## brucite MgH2O2 (space group P-3m1), at 1.5 GPa
PBE+D3(BJ) results
elastic constant C33: 96.43 GPa
elastic constant C44: 34.01 GPa
Poisson's ratio (Hill average): 0.212
lab value: MgH2O2 (brucite, trigonal, P-3m1) at ambient pressure: C33 46.3 GPa (single crystal, 300 K, Brillouin scattering), C44 21.7 GPa (single crystal, 300 K, Brillouin scattering)

## cubic Cu3Li (space group Pm-3m, no. 221)
AM05 results
density of states within about 0.4 eV of the Fermi level: 0.286 states/eV per atom

## cubic O3Re
DFT-PBEsol results
resistivity at 300 K: 5 μΩ cm
lab value: resistivity 9.2 μΩ cm (295 K)

## trigonal N3Si2Zr (space group P-3m1, no. 164)
DFT-PBEsol results
density of states within about 0.2 eV of the Fermi level: 0.253 states/eV per atom
shear modulus (Hill average): 165.4 GPa
Young's modulus (Hill average): 406.1 GPa
elastic constant C11: 519.4 GPa
elastic constant C12: 202.3 GPa
elastic constant C13: 89.09 GPa

## cubic BGa3P4 (space group P-43m, no. 215)
DFT-PBEsol results
mean electron mass: 0.28 electron masses

## rock-salt HfN (space group Fm-3m)
DFT-PBE results
density of states within about 0.4 eV of the Fermi level: 0.303 states/eV per atom
Drude plasma energy (mean over directions): 9.147 eV
resistivity times mean free path, ρλ (mean over directions): 6.614 10⁻¹⁶ Ω m²
lab value: HfN (Fm-3m): plasma energy 7.3 eV (film, 295 K, Drude-Lorentz fit to published optical spectra)

## wurtzite CSi, +2.25% [0001]/[11-20] shear strain
PET-MAD-S 1.6 (machine-learned potential) results
mean lattice thermal conductivity at 300 K: 464.8 W/(m K)
lattice thermal conductivity across the c axis at 300 K: 486.0 W/(m K)
lattice thermal conductivity along the c axis at 300 K: 422.6 W/(m K)
mean lattice thermal conductivity at 300 K with a single isotope of each element: 509.9 W/(m K)
lab value: CSi (6H, P63mc): thermal conductivity 4.9 W/(cm K) (single crystal, in the basal plane, 300 K, n-type, N impurity 1e17 per cm3, longitudinal heat flow); unstrained CSi (6H, P63mc): thermal conductivity 5 W/(cm K), thermal conductivity 273 W/(m K) (single crystal, along c, 300 K, semi-insulating)

## tetragonal AlCuRu2 (space group I-4m2, no. 119)
DFT (r2SCAN) results
density of states within about 0.2 eV of the Fermi level: 0.894 states/eV per atom
mean Fermi velocity: 2.725 10⁵ m/s
shear modulus (Hill average): 67.82 GPa
Young's modulus (Hill average): 184.9 GPa
elastic constant C11: 278.0 GPa
elastic constant C12: 176.3 GPa

## cubic Ga2LiRh (space group Fm-3m, no. 225)
DFT (LDA) results
remark: without LO-TO splitting
top optical phonon: 400 cm⁻¹

## rock-salt BaSe, under uniaxial strain of -3% in the [111] direction
DFT-PBEsol results
lattice constant a: 6.545 Å
density: 5.129 g/cm³
mean distance to the nearest neighbour: 3.273 Å
shortest distance from Ba to its first shell of neighbours: 3.273 Å
longest distance from Ba to its first shell of neighbours: 3.273 Å
mean transverse strain: 1.014 %
lab value: unstrained BaSe (cubic, Fm-3m): a = 6.6 Å (298 K), density 5.02 g/cm³ (298 K)

## Pt2Cu (space group P-3m1)
DFT-PBEsol results
resistivity at 300 K: 6 μΩ cm

## cubic BaF2 (space group Fm-3m), -1.2% uniaxial strain along [001]
B3LYP results
calculated smallest direct gap: 9.199 eV
lab value: unstrained BaF2 (fluorite, Fm-3m): smallest direct gap 11.0 eV (single crystal, Γ15-Γ1 interband transition, above exciton peak, reflection spectra)

## cubic Au2NaSb (space group Fm-3m, no. 225)
DFT (r2SCAN) results
remark: doubtful: it includes the strain energy of another functional's geometry
energy of formation: -0.2 eV per atom

## IrAsSe (space group P213)
DFT (LDA) results
volume: 17 Å³ per atom

## zinc-blende ZnSe (space group F-43m), +3% biaxial strain in the (110) plane
GW (G0W0 from PBE) results
calculated smallest direct gap: 1.960 eV
lab value: unstrained ZnSe (zincblende, F-43m): band gap 2.7 eV (298 K)

## tetragonal C2VW (space group P-4m2, no. 115)
DFT (r2SCAN) results
density: 8.887 g/cm³
mean distance to the nearest neighbour: 1.980 Å
lattice constant a: 3.249 Å
lattice constant c: 4.581 Å
mean distance from the V site to its 4 nearest neighbours: 1.972 Å

## FeNbSb half-Heusler, at 12 GPa
GW (G0W0 from PBE) results
calculated band gap: 0.4 eV
lab value: FeNbSb (F-43m) at ambient pressure: band gap 0.41 eV (room-temperature FTIR reflectance)

## Al2PAs (space group P3m1), -1.2% biaxial strain in the (11-20) plane
PET-OMat-S+D3(BJ) (machine-learned potential) results
volume: 21 Å³ per atom

## zinc-blende BP (space group F-43m, no. 216), +2.4% isotropic strain within the (001) plane
GFN1-xTB (tight binding) results
mean electron mass: 0.55 electron masses
lab value: unstrained BP (zincblende, F-43m): electron mass 0.67 m_e (300 K)

## MgHgS2 (space group P-4m2)
revPBE+D3(BJ) results
hole mass (harmonic mean over directions): 0.410 m_e

## cubic ordered LiI0.75Cl0.25 (space group Pm-3m, no. 221)
DFT-PBE results
volume: 25 Å³ per atom

## rhombohedral C2MoV (space group R3m, no. 160)
DFT-PBE results
remark: doubtful: it includes the strain energy of another functional's geometry
energy of formation: 0.2 eV per atom

## trigonal AgPt (space group P-3m1, no. 164)
DFT (LDA) results
remark: doubtful
density of states within about 0.2 eV of the Fermi level: 0.628 states/eV per atom
mean Fermi velocity: 5.764 10⁵ m/s

## hexagonal close-packed Y
DFT-PBE results
resistivity times mean free path, ρλ (in the basal plane): 15.01 10⁻¹⁶ Ω m²
resistivity times mean free path, ρλ (along c): 6.480 10⁻¹⁶ Ω m²